Computed values

CsB$_3$O$_5$ (P2$_1$2$_1$2$_1$), using the r²SCAN-relaxed structure / HLE17 / theoretical lowest direct bandgap: 7.39 eV; vs measured: optical gap = 7.42 eV (absorption edge)
Cs$_2$HgSn$_3$S$_8$ (P2$_1$2$_1$2$_1$) / r²SCAN0 / theoretical lowest direct bandgap: 3.80 eV; vs measured: band gap = 2.72 eV (orthorhombic)
AgTe (Pnma), geometry from r2SCAN plus rVV10 nonlocal correlation / LC-ωPBE / theoretical E$_{gap}$: 4.81 eV; vs measured: band gap = 0.73 eV (orthorhombic)
vacancy-ordered layered perovskite Cs$_3$Bi$_2$Br$_9$ / B3LYP / theoretical lowest direct bandgap: 3.79 eV; vs measured: band gap = 2.5 eV
LBO (LiB$_3$O$_5$) (Pna2$_1$) / r²SCANh / theoretical E$_{gap}$: 8.12 eV; vs measured: band gap = 7.78 eV (298 K, direct)
V2AlC MAX phase (P63/mmc) / HSE06 hybrid DFT / Debye temperature: 764 K; vs measured: Debye temperature = 696 K (polycrystal, from elastic constants, ultrasonic speeds of sound)
Tl2Cd2(SO4)3 (P213) / r²SCAN0 / mean atomic volume: 14.8 Å3/atom; vs measured: volume = 14.89 Å³/atom (295 K, diffraction)
ottemannite Sn$_2$S$_3$ / HSE06 hybrid DFT / ΔH$_f$: -0.43 eV per atom; vs measured: formation enthalpy = -254 kJ/mol, or -0.527 eV per atom (at 298 K, by Knudsen effusion)
Mn$_2$SiO$_4$ (Pnma) / r2SCAN meta-GGA / spin moment of manganese: 4.21 μB; vs measured: ordered moment = 5 μB (orthorhombic, for Mn, 4.2 K)
Li2GeO3 (Cmc21) / MS2 / orientation-averaged shear modulus G: 43.8 GPa / isotropic Young's modulus: 111 GPa / ν (polycrystalline): 0.262 / C11: 136 GPa / C12: 49.8 GPa / C13: 51.2 GPa
spinel Er$_2$CdS$_4$ / revPBE+D3 (remark: 4f levels left out) / theoretical lowest direct bandgap: 1.18 eV; vs measured: optical gap = 1.8 eV (spinel, approximate, optical absorption)
paratellurite (TeO$_2$) / RPBE / mean atomic volume: 17.9 Å3/atom; vs measured: volume = 14.66 Å³/atom (diffraction)
Heusler Co$_2$VGa / revPBE / unit-cell parameter a: 5.797 Å; vs measured: a = 5.786 Å (L2_1)
defect chalcopyrite CdIn$_2$Te$_4$, geometry from r2SCAN plus rVV10 nonlocal correlation / an optimally tuned hybrid with spin-orbit coupling / theoretical lowest direct bandgap: 1.59 eV; vs measured: smallest direct gap = 1.25 eV
chalcopyrite AgGaSe2 (I-42d) / HSE06 hybrid DFT / C33: 66.4 GPa / C44: 25.1 GPa / C66: 28.1 GPa; vs measured: C33 = 70.7 GPa (inelastic neutron scattering), C44 = 21.2 GPa (inelastic neutron scattering), C66 = 24.7 GPa (inelastic neutron scattering)
LuCo3B2 (P6/mmm) / r2SCAN meta-GGA / mean atomic volume: 10.4 Å3/atom; vs measured: volume = 10.77 Å³/atom (diffraction)